Calculated properties

optB88-vdW predicts that cubic CoSe₂ has a Co spin magnetic moment ms of 0.00 μB.
r2SCANh predicts that CdHgSBr (Cmmm, No. 65) has an a-axis length of 9.666 angstrom, a lattice parameter b of 16.758 angstrom and a c-axis lattice parameter of 5.476 angstrom.
HSE06 predicts that Re2P (Pnma) has an a-axis length of 5.501 angstrom, a lattice parameter b of 2.933 angstrom and a c-axis lattice parameter of 10.004 angstrom. In the lab, it shows a = 5.54, b = 2.939, c = 10.04 Å (diffraction, on the paper's own axes).
r2SCAN+rVV10 predicts that thenardite-type Cd₂SiO₄ has a rigidity modulus μ of the isotropic aggregate of 46.1 GPa, an effective isotropic Young modulus Y of 124 GPa, a ν_iso of 0.347, an elastic stiffness coefficient c11 of 207 GPa, an elastic stiffness coefficient c12 of 75.7 GPa and an elastic stiffness coefficient c13 of 140 GPa.
LDA gives MoVO₅ (P4/n, No. 85) an a-axis length of 6.574 angstrom and a c-axis lattice parameter of 4.085 angstrom. As measured, it has a = 6.608 Å.
LAK gives Nb₂K₄S₁₁ (Pca2₁, No. 29) a formation energy per atom of -1.10 eV/atom.
HSEsol predicts that CeSn3 (Pm-3m) has a formation energy per atom of -0.64 eV/atom. Experimentally, it has a formation enthalpy of -0.607 eV per atom (give or take 0.021, by direct calorimetry).
SCAN predicts that InN (remark: without LO-TO splitting) has a maximum zone-center phonon frequency (no LO-TO splitting) of 572 cm⁻¹. Experimentally, InN (F-43m) has a highest zone-centre phonon of 457 cm⁻¹ (film, Raman scattering).
vdW-DF-cx gives A15 Nb3Sn (Pm-3n) a compression modulus of 177 GPa. In the lab, it shows a bulk modulus of 160 GPa (300 K).
SCAN gives SmCsGeSe₄ (P2₁2₁2₁, No. 19) (remark: 4f levels left out) a calculated minimum direct energy gap of 2.04 eV. Experimentally, it has a band gap of 2.2 eV.
BLYP predicts that seligmannite CuPbAsS₃ (remark: of the electrons alone, at long wavelengths) has a refractive index of 2.83 and a birefringence magnitude of 0.152.
revTPSS predicts that hemimorphite (Zn₄Si₂O₇(OH)₂·H₂O) has an a-axis length of 8.507 angstrom, a lattice parameter b of 10.817 angstrom and a c-axis lattice parameter of 5.119 angstrom. Measurements on it find a = 8.366, b = 10.714, c = 5.113 Å (70 K, diffraction, on the paper's own axes).
r2SCAN gives Nb₂MgO₆ (Pbcn, No. 60) a formation energy per atom of -2.99 eV/atom. Experimentally, it has a formation enthalpy of -2576 kJ/mol (powder, DSC heat of reaction of MgO with Nb2O5).
PBE+D3 gives geikielite (TiMgO₃) a rigidity modulus μ of the isotropic aggregate of 88.7 GPa, an effective isotropic Young modulus Y of 227 GPa, a ν_iso of 0.278, an elastic stiffness coefficient c11 of 325 GPa, an elastic stiffness coefficient c12 of 140 GPa and an elastic stiffness coefficient c13 of 89.0 GPa.
LC-ωPBE predicts that LaVO4 (P21/c) (on the r2SCAN structure) has a calculated minimum direct energy gap of 10.84 eV.
LDA gives B19 PtTi an a-axis length of 4.537 angstrom, a lattice parameter b of 2.717 angstrom and a c-axis lattice parameter of 4.787 angstrom. Experimentally, it has a = 4.59 Å (powder, X-ray diffraction, on the paper's own axes).